Q: What does DFT-PBEsol give for Ga2InP3 (space group #156) (remark: without LO-TO splitting)?
A: The highest optical phonon frequency at Γ is 369 cm^-1.

Task: estimate the DFT-PBEsol result for CaAl2Si2 (space group P-3m1) (remark: without LO-TO splitting).
Answer: highest optical phonon frequency at Γ 380 cm^-1

Task: estimate the DFT-PBE result for niningerite (MgS) (sheared by +1.5% between the [110] and [001] axes).
Answer: calculated lowest direct band-gap energy E_dir 3.556 eV

Q: What does DFT-PBEsol give for Pb2MgS3 (space group #164) (remark: without LO-TO splitting)?
A: The highest optical phonon frequency at Γ is 279 cm^-1.

Task: estimate the DFT (LDA) result for LaCd (space group #166).
Answer: N(E) within ~0.4 eV of EF 1.063 states/eV per atom

Task: estimate the DFT-PBEsol result for zinc-blende GaSb (3 GPa) (remark: without LO-TO splitting).
Answer: highest optical phonon frequency at Γ 237 cm^-1
As measured, GaSb (zinc blende, F-43m) at ambient pressure has a highest zone-centre phonon of 225.6 cm⁻¹ (Raman scattering).

Q: What does DFT-PBEsol give for BGaP2 (space group P-4m2)?
A: The bulk elastic modulus is 118 GPa.

Task: estimate the DFT-PBE result for ordered Mg0.5Zn0.5Te (space group #115) (-4.5% (001) biaxial strain).
Answer: cell volume per atom 30.5 A^3/atom

Task: estimate the CHGNet 0.3.0 (machine-learned potential) result for niccolite (NiAs) (remark: without LO-TO splitting).
Answer: highest optical phonon frequency at Γ 194 cm^-1

Task: estimate the DFT-PBEsol result for Nb2VCN2 (space group P-6m2).
Answer: bulk elastic modulus 317 GPa

Task: estimate the DFT-PBEsol result for ordered CdSe0.25S0.75 (space group #215).
Answer: polycrystalline shear wave velocity 1.839 km/s and Debye temperature ΘD from the average sound velocity 209.3 K

Task: estimate the DFT (r2SCAN) result for MoVC2 (space group #166).
Answer: cell volume per atom 9.7 A^3/atom

Q: What does DFT-PBE give for β-cristobalite-type GeO2 (space group I-42d)?
A: The calculated lowest direct band-gap energy E_dir is 3.773 eV.
Measurements on GeO2 (rutile, P42/mnm) find a band gap of 4.68 eV (10 K, optical absorption).

Q: What does DFT-PBEsol give for ordered Sc0.5In0.5N (space group #156)?
A: The cell volume per atom is 14.8 A^3/atom.

Q: What does MACE-MPA-0 (machine-learned potential) give for rutile SnO2 (space group P42/mnm)?
A: The cell volume per atom is 12.5 A^3/atom.
As measured, it has a volume of 11.97 Å³/atom (diffraction).

Task: estimate the PET-OMAD-S (machine-learned potential) result for RuNiAl2 (space group #225).
Answer: bulk elastic modulus 183 GPa

Task: estimate the DFT-PBEsol result for anti-rutile Ti2N.
Answer: ρλ along the c-axis 7.519 10⁻¹⁶ Ω m²

Task: estimate the PET-OMAD-S (machine-learned potential) result for ordered Sc0.75Ga0.25N (space group #139).
Answer: bulk elastic modulus 200 GPa

Task: estimate the DFT (r2SCAN) result for HfSiC2 (space group #160) (+2.4% equibiaxial strain in (0001), other strain components zero).
Answer: ΔE vs. the undeformed cell 17.71 meV/atom and average in-plane normal stress (+ tensile, − compressive) 8.588 GPa

Q: What does GFN1-xTB (tight binding) give for fluorite-type NiSi2 (sheared by +4.5% between the [001] and [110] axes) (remark: without LO-TO splitting)?
A: The highest optical phonon frequency at Γ is 209 cm^-1.

Q: What does PBE+D3(BJ) give for ordered Ge0.75Si0.25 (space group #156) (remark: doubtful: the gap is so narrow that the bands may be crossed or inverted)?
A: The calculated energy gap is 0.02 eV.

Task: estimate the DFT-PBEsol result for Nb2Si2C3 (space group #139).
Answer: theoretical density 5.905 g/cm^3, mean NN distance 2.081 Å, unit-cell parameter a 4.213 Å, lattice constant c 8.809 Å and average distance from the Si site to its 5 nearest neighbors 2.099 Å

Q: What does PET-OMAD-S (machine-learned potential) give for xenotime YPO4 (space group I41/amd)?
A: The elastic modulus C44 is 72.22 GPa, the maximum phonon frequency at Γ (simulation cell) is 1028 cm^-1, the ν_VRH is 0.301, the longitudinal sound speed in the polycrystalline material is 7.330 km/s, the polycrystalline shear wave velocity is 3.908 km/s and the Debye temperature ΘD from the average sound velocity is 569.6 K.

Q: What does optB88-vdW give for 3R-CaSi2 (4 GPa)?
A: The cell volume per atom is 21.4 A^3/atom.
Experimentally, CaSi2 (P-3m1) at ambient pressure has a volume of 22.25 Å³/atom (diffraction).

Task: estimate the DFT (LDA) result for YGa6 (space group #221).
Answer: formation enthalpy 0.50 eV atom⁻¹

Task: estimate the DFT (r2SCAN) result for face-centered cubic Pt.
Answer: electron-phonon mass enhancement parameter λ 0.689 and electron mean free path (EMFP) at 300 K 5.098 nm
Measurements on Pt (Fm-3m) find an electron–phonon coupling constant of 0.6 (empirical, from tunnelling, Tc and specific heat).

Task: estimate the DFT-PBE result for Sr5Pb3 (space group #139) (remark: doubtful).
Answer: N(E) within ~0.4 eV of EF 0.640 states/eV per atom

Q: What does DFT-PBEsol give for BaFBr (space group #129) (using the BaFCl cell parameters)?
A: The effective mass of electrons is 0.48 mₑ.

Q: What does PET-OMAD-S (machine-learned potential) give for ordered In0.25Al0.75Sb (space group #160) (remark: without LO-TO splitting)?
A: The highest optical phonon frequency at Γ is 323 cm^-1.

Task: estimate the HSE06@PBE result for fluorite-type SrF2 (-2.4% (001) biaxial strain).
Answer: calculated energy gap 9.15 eV

Q: What does DFT-PBE give for SrZn5 (space group #191)?
A: The N(E) within ~0.2 eV of EF is 0.374 states/eV per atom.

Task: estimate the DFT-PBE result for fluorite-type HgF2.
Answer: ν_VRH 0.435, longitudinal sound speed in the polycrystalline material 3.417 km/s, polycrystalline shear wave velocity 1.158 km/s and Debye temperature ΘD from the average sound velocity 158.9 K